Q: What does isotropic Eliashberg theory in r2SCAN give for the Sc-Zr-Tc compound ScZrTc4 in F-43m?
A: The Tc (isotropic Migdal–Eliashberg) is 19.9 K.

Q: What does r2SCAN give for iron nitride (FeN4) in Fd-3m?
A: The formation enthalpy is 0.13 eV atom⁻¹.

Task: estimate the r2SCAN result for strontium zinc arsenide (SrZn2As2) in P-3m1.
Answer: volume per atom 22.4 Å³ per atom

Task: estimate the r2SCAN+D4 result for AgCN in R3m.
Answer: net magnetic moment μ 0.00 μB per atom

Task: estimate the HSE06 result for radium indium lead hydride (RaInPbH) in Pmn21.
Answer: calculated smallest direct band-gap energy Eg,dir 0.31 eV

Q: What does anisotropic Eliashberg theory in PBEsol give for magnesium tantalum carbide (MgTa3C4) in Pm-3m?
A: The superconducting critical temperature Tc (anisotropic Migdal–Eliashberg) is 4.9 K.

Q: What does r2SCAN give for NaLiCdO2 in P3m1?
A: The net magnetic moment μ is 0.00 μB per atom.

Q: What does HSE06 give for silver scandium fluoride (AgScF4) in P21/c?
A: The calculated bandgap energy is 4.26 eV.

Task: estimate the r2SCAN, of the electrons alone, at long wavelengths result for rubidium mercury scandium selenide (RbHgScSe3) in Cmcm.
Answer: birefringence 0.680 and n 2.538

Q: What does r2SCAN give for Y2B3C5 in Amm2?
A: The logarithmic moment ω_log of the Eliashberg spectral function at the r2SCAN level is 31.7 meV, the defect-free London length λL with the r2SCAN functional is 50 nm, the ξ_clean (r²SCAN) is 52 nm, the relative spread of the superconducting gap Δk across the Fermi surface in r2SCAN is 71 % and the r2SCAN-calculated λ × mean-squared phonon energy is 1664 meV².

Task: estimate the r2SCAN result for cesium lutetium oxide (CsLuO2) in P63/mmc.
Answer: formation enthalpy -2.86 eV atom⁻¹

Q: What does PET-OMAD, anharmonic (SCPH) (on a structure that the potential relaxed and DFT didn't) give for In2SeS in R-3m (temperature: 300)?
A: The static frequency of the softest supercell mode at 300 K from SCPH with an MLIP is 38 cm-1, the lowest cell-doubling ω_static (SCPH, 300 K, MLIP) is 39 cm-1, the lattice anharmonicity σ from SCPH calculations at 300 K with a machine-learned force field is 0.41, the vibrational free energy F_vib at T = 300 K (SCPH, ML potential) is -58.8 meV per atom and the minimum T with no imaginary phonon modes (SCPH + MLIP) is 0.0 K.

Q: What does HSE06+D3 give for InSeI in Pnma?
A: The volume per atom is 32.8 Å³ per atom.
When InSeI (I41/a) is measured, the volume is 36.45 Å³/atom (diffraction).

Q: What does r2SCAN give for sodium zinc oxide (Na2Zn2O3) in C2/m?
A: The formation enthalpy is -1.56 eV atom⁻¹.

Q: What does r2SCAN+D4 give for P3N3Cl6 in R32?
A: The formation enthalpy is -0.72 eV atom⁻¹.
When P3N3Cl6 (Pnma) is measured, the formation enthalpy is -194.1 kcal/mol (relative to white phosphorus).

Q: What does r2SCAN give for WSI in F-43m?
A: The ε(0) is 8.4.